DFT results

[r²SCAN+rVV10] Tl2SnSe2 in R-3m, (0001) surface: surface energy = 0.23 J/m2
[HSE06] Ag2ZnSiO4 in Pc: theoretical least direct gap = 2.34 eV
[vdW-DF3-opt2] 3R-TaS2 in R3m: net moment = 0.00 μB/atom
[r²SCAN+rVV10] realgar (As4S4) in P21/c, No. 14: volume = 24.7 Å³/atom; vs measured: volume 24.90 Å³/atom (296 K, diffraction)
[r²SCAN, quasi-harmonic to first order] ZnO (zinc oxide) in P63mc, No. 186: mean linear thermal expansion at 300 K by r2SCAN = 3.8 10⁻⁶/K, mean linear thermal expansion from 300 to 1000 K by r2SCAN = 5.4 10⁻⁶/K, mean Grüneisen parameter at 300 K by r2SCAN = 0.60, thermal pressure coefficient at 300 K by r2SCAN = 1.69 MPa/K; vs measured: ZnO (zincite, P63mc): linear thermal expansion coefficient 4 10⁻⁶/K, Grüneisen parameter 0.814 (298 K)
[r²SCAN+U with independent particles and r²SCAN+U's gap] LiYVWO6 in P21, No. 4: spread of the onset of absorption between polarisations = 0.11 eV, electronic permittivity by independent particles = 7.28, absorption coefficient at 589 nm = 8.93 per μm, limiting solar efficiency of a film 30 nm thick = 14.6 %
[r2SCAN] Nb-Bi compound Nb9Bi in P4/mmm, No. 123: volume = 18.7 Å³/atom
[Meep, on r²SCAN with the gap of HSE06] γ-CuCl: wire-grid extinction ratio at 193 nm = 17.3 dB, wire-grid transmittance at 193 nm = 38 %
[Meep, on r²SCAN with the gap of HSE06] NaLa2BiTeSe in P-3m1, No. 164: wire-grid extinction ratio at 248 nm = 42.6 dB, wire-grid transmittance at 248 nm = 42 %
[r2SCAN] BaCe2O2Te2 in I4/mmm: volume = 26.0 Å³/atom
[HSE06] LaSF in P4/nmm: theoretical least direct gap = 2.41 eV; vs measured: band gap 2.8 eV (optical absorption edge)
[r²SCAN, harmonic] Sr17LaCoTi6Ge2O36 in I4mm, No. 107: lowest optical phonon at Γ (negative if imaginary) by r2SCAN = 21 cm⁻¹, highest phonon at Γ without the LO shift by r2SCAN = 655 cm⁻¹, lowest phonon among the waves that double the cell (negative if imaginary) by r2SCAN = 11 cm⁻¹, most imaginary phonon (negative, or 0 if there is none) by r2SCAN = 0 cm⁻¹, top of the phonon spectrum by r2SCAN = 841 cm⁻¹, mean phonon frequency by r2SCAN = 303 cm⁻¹
[HSE06] SnSi in F-43m, temperature: 300: lattice thermal conductivity along c at 300 K by the Boltzmann equation in HSE06 = 88.12 W/(m K), rise in the lattice thermal conductivity in HSE06 at 300 K with one isotope of each element = 31.7 %
[HSE06+D3] AlHTe in Pbca, No. 61: theoretical least direct gap = 3.49 eV, density = 4.01 g/cm³, energy above competing phases = 53 meV/atom
[r2SCAN] Cu-Au-Ga-Al compound CuAu3Ga4Al4 in P-43m, No. 215: energy of formation = -0.30 eV/atom
[r2SCAN] (01-11) O1-LiTiS2 surface: surface energy = 0.61 J/m2
[r2SCAN] (0 0 1) Pr4W8Si8C3 surface in P4/mmm, No. 123, different surface termination: surface energy = 1.67 J/m2
[r²SCAN+rVV10] (11-20) Sb2TeSe2 surface in R3m, No. 160: surface energy = 0.48 J/m2
[r2SCAN] CsCo4Te4 (cesium cobalt telluride) in C2/m, No. 12: volume = 26.8 Å³/atom
[r2SCAN] AgAlSi2P4 in Pmn21, No. 31, carriers: holes, per-atom: 0.1: superconducting temperature with 0.1 holes per atom in r2SCAN = 0.0 K, superconducting temperature by anisotropic theory with 0.1 holes per atom in r2SCAN = 0.0 K, electron-phonon coupling λ with 0.1 holes per atom in r2SCAN = 0.28, logarithmic mean energy of the phonons that couple with 0.1 holes per atom in r2SCAN = 13.5 meV
[r2SCAN] ordered Cs0.5Rb0.5Au in Fm-3m, No. 225: density = 6.84 g/cm³
[r2SCAN] LuCuZnAs2 (lutetium copper zinc arsenide) in P2/m, No. 10 (remark: without scattering by electrons): lattice thermal conductivity along a at 300 K by the Boltzmann equation in r2SCAN = 3.02 W/(m K), lattice thermal conductivity along b at 300 K by the Boltzmann equation in r2SCAN = 3.00 W/(m K), lattice thermal conductivity along c at 300 K by the Boltzmann equation in r2SCAN = 1.75 W/(m K), mean lattice thermal conductivity with one isotope of each element at 300 K by the Boltzmann equation in r2SCAN = 2.59 W/(m K), lattice thermal conductivity in its best direction at 300 K by the Boltzmann equation in r2SCAN = 3.02 W/(m K)
[r2SCAN] Na5LiB6O12 in C2, No. 5: bulk modulus = 54 GPa
[r2SCAN] AlTi4Si2N8 in R-3m, No. 166: volume = 9.8 Å³/atom
[r2SCAN] Zr6Al3BC7 in R3m, No. 160: density = 5.51 g/cm³, energy above competing phases = 142 meV/atom, cohesive energy = 6.82 eV/atom, states at Fermi level = 0.13 per eV per atom
[r2SCAN] (10-11) Cs3Hf3Ge3TaO16 surface in R3m, No. 160 (remark: may be polar): surface energy = 0.96 J/m2
[r²SCAN+rVV10] MgS (magnesium sulfide) in F-43m, No. 216: Debye mean of the sound speeds = 3.48 km/s, highest sound speed in any direction = 7.04 km/s, lowest sound speed in any direction = 2.29 km/s, acoustic impedance of a polycrystal = 13.6 MRayl, least lattice thermal conductivity at 300 K by Cahill's model = 0.79 W/(m K)
[r2SCAN] HBO2 in P21/c, (001) surface: surface energy = 0.28 J/m2
[r2SCAN] Nb-W compound NbW3 in Fm-3m, No. 225: root-mean-square Fermi velocity = 8.61 10⁵ m/s
[AMSET without the carriers' screening of phonons (r²SCAN's bands fitted to HSE06's, with spin-orbit coupling)] KLaSn3Te5 (potassium lanthanum tin telluride) in R3m, No. 160, temperature: 600, bands: hse06, carriers: electrons, doping: 19: Seebeck coefficient with 10¹⁹ electrons per cm³ at 600 K by AMSET = -428 μV/K, peak power factor with electrons at 600 K by AMSET = 10.5 μW/(cm K²), peak power factor with electrons at 600 K by AMSET along the best axis = 15.8 μW/(cm K²), ratio of the best axis's peak power factor with electrons at 600 K by AMSET to the worst axis's at that doping = 273.6, peak figure of merit with electrons at 600 K for an assumed lattice = 0.47
[r2SCAN] Mn-Ni-Cu compound Mn3Ni2Cu in P-3m1, No. 164, (10-12) slab: surface energy = 1.78 J/m2
[r2SCAN] Pd-Ag-Hg compound Pd4Ag3Hg in Pmmm, No. 47: volume = 16.4 Å³/atom